Calculated properties

DFT-HSE06 run on SrPbZrTiO6 in #99, +3% axial strain along [001] at fixed cross-section finished: calculated E_g^dir = 3.899 eV
DFT-PBE run on MoS2, sheet finished: calculated E_g^dir = 1.662 eV
HSE06@PBE run on WMoS2Se2 in #8 finished: calculated E_g^dir = 1.809 eV [expt.: WMoS2Se2 (alloy, P63/mmc): optical gap 1.74 eV (nanostructure, UV-Vis absorbance)]
PBE0 run on Y2Si3N4O3 in #113 finished: calculated E_g^dir = 5.498 eV